Computed values

Calculations on WVNbTi (space group F-43m) (at 1.5 GPa) with LDA yield a volume of 14.9 Å³ per atom.
With GGA-PBEsol, we obtain for CuRhYLa (space group Amm2) a DOS near E_F (about ±0.2 eV) of 0.677 states/eV per atom, a Fermi-surface average of v_F of 4.017 10⁵ m/s, a G_Hill of 25.69 GPa, a VRH Young's modulus of 69.56 GPa, a Drude ħω_p (rms average over x, y and z) of 3.954 eV and a ⟨ρλ⟩ (orientational average) of 14.28 10⁻¹⁶ Ω m².
Calculations on GaInMo2O8 (space group Imm2) with HSE yield a volume of 11.2 Å³ per atom.
With HSE, we obtain for barium metatantalate (space group P4/mmm) a density of 7.821 g/cm3, a mean distance to the closest neighbouring atom of 2.062 Å, a length of lattice vector a of 3.958 Å, a lattice constant c of 8.068 Å and an average Ba-site bond length (12 nearest neighbors) of 2.788 Å. In experiments on BaTa2O6 (hexagonal, P6/mmm), the density is 7.65 g/cm³ (experimental density).
Calculations on Hf2Mn (space group I4/mmm) with HSE yield a K_0 of 129 GPa.
With LDA, we obtain for MgCs2I2Br2 (space group I4/mmm) a hole eff. mass (directional harmonic avg.) of 1.495 mₑ.
Calculations on IrRu2Sc3 (space group P4/mmm) with GGA-PBEsol yield a Voigt-Reuss-Hill Poisson ratio ν_VRH of 0.316, an aggregate compressional wave velocity V_P of 5.302 km s⁻¹, a polycrystalline transverse sound velocity of 2.751 km s⁻¹ and a Debye temperature from elastic constants of 364.2 K.
Calculations on rubidium tribromide (space group P-1) with PET-OMAD-S (machine-learned potential) yield a formation energy from the elements of -1.06 eV atom⁻¹. Experimentally, RbBr3 (Pnma) has a formation enthalpy of -100 kcal/mol (298 K).
Calculations on Ag2Al (space group Cmmm) with GGA-PBEsol yield a volume of 16.1 Å³ per atom.
Calculations on CdCs2Cl3I (space group I4mm) with r²SCAN yield a density of 3.896 g/cm3, a mean distance to the closest neighbouring atom of 2.949 Å, a length of lattice vector a of 5.399 Å, a lattice constant c of 17.88 Å and an average Cd-site bond length (5 nearest neighbors) of 2.671 Å.
Calculations on CuScS2 (space group R-3m) with LDA yield a volume of 20.4 Å³ per atom. Measurements on CuScS2 (P3m1) find a volume of 18.40 Å³/atom (diffraction).
With rev-vdW-DF2, we obtain for zinc carbodiimide (space group I-42d) (-1.5% uniaxial strain along [110]) a volume of 13.2 Å³ per atom. Experimentally, unstrained ZnCN2 (I-42d) has a volume of 13.16 Å³/atom (293 K, diffraction).
Calculations on In4BiSb3 (space group I4mm) with MACE-MPA-0 (machine-learned potential) (remark: without LO-TO splitting) yield a maximum zone-center phonon frequency (no LO-TO splitting) of 140 cm^-1.
With rVV10, we obtain for ZrPd2Zn3 (space group P4mm) a DOS near E_F (about ±0.2 eV) of 0.619 states/eV per atom.
With GGA-PBEsol, we obtain for Mn5Ga (space group Cmmm) a density of 8.579 g/cm3, a mean distance to the closest neighbouring atom of 2.384 Å, a length of lattice vector a of 3.814 Å, a lattice constant b of 9.165 Å, a lattice constant c of 3.814 Å and an average Ga-site bond length (12 nearest neighbors) of 2.571 Å.
Calculations on Fe2TlNaO4 (space group C2) with r²SCAN (remark: doubtful: it relaxed to a cell whose proportions differ from the given one's by over 8%) yield a calculated band gap of 1.70 eV.